Computed values

Sr3Ga3N5 (P-1, no. 2) by r2SCAN meta-GGA → a-axis length 5.932 Å, b-axis lattice constant 7.212 Å, c-axis lattice parameter 8.684 Å
SrPdAl3(100) surface (I4mm, no. 107), 8.7 Å thick film by DFT (PBEsol) (remark: doubtful) → density of states N(E) averaged over approximately EF ± 0.2 eV 0.487 states/eV per atom
Heusler MnFe2Si by PBEsol+DMFT → largest local d moment surviving at long times in the paramagnet 2.663 μB, max. instantaneous d moment 3.010 μB
NaH2S2O4 (C2, no. 5), selenium-on-sulfur substitution (2-fold site), 1 in every 8 substituted by HSE06 hybrid DFT → substitutional energy 0.17 eV
TaNbRu4Co2 (P4/mmm), neutral Ru vacancy, 32-atom cell, from the pure elements by DFT (PBEsol) → energy of formation 2.40 eV
Fe2Pt3Ni (P4/mmm), (110) surface, 7.6 Å film by SevenNet-l3i5 (machine-learned potential) → surface energy per unit area 1.98 J m⁻²
A15 Nb3Sn (Pm-3n), Au substituting for Nb, 1 in 24 by DFT-LDA → density of states N(E) averaged over approximately EF ± 0.4 eV 0.958 states/eV per atom
Hf2TaAlC3 (R3m, no. 160), neutral aluminum monovacancy, 28-atom supercell by r2SCAN meta-GGA → average outward breathing displacement of the defect's nearest neighbours 0.090 Å, max. displacement of host atoms 0.130 Å
As2O3 (arsenic trioxide) (P2_1, no. 4) by HSE06+D3 → atomic volume 17.0 Å³ per atom [experimental value: As2O3 (P21/c): volume 15.30 Å³/atom (diffraction)]
Ta2Cr2O11 (R-3m, no. 166), atomically thin sheet, number of layers: 2 by LDA+U (remark: doubtful) → direction-averaged hole mass mh (harmonic mean) 1.429 mₑ
MnPt3O8, neutral oxygen monovacancy (next to 1 Mn and 2 Pt) in a sheet, 36-atom supercell by HSE06 hybrid DFT (remark: not the ground state) → electron affinity 6.52 eV
Hf4ZrRh(110) surface (P4/mmm, no. 123), 4.5 Å thick film by PET-OMat-S (machine-learned potential) → surface energy per unit area 1.35 J m⁻²
Pt5SSe8Te (P3m1, no. 156), neutral selenium monovacancy (site 8 of 8), 45-atom supercell by MS-PBEl → density of states N(E) averaged over approximately EF ± 0.4 eV 0.236 states/eV per atom
HfAuAl (P-6m2, no. 187), neutral aluminum monovacancy, 36-atom host supercell, chemical potentials taken from the elemental phases by DFT (PBEsol) → energy of formation 2.58 eV
KLi2SbSe4 (I-42m), (100) surface, 7.0 Å film by HSE06 hybrid DFT → computed direct band gap 2.769 eV
Y2Al(001) surface (Pnma, no. 62), 9.4 Å thick film by r2SCAN meta-GGA → workfunction 3.46 eV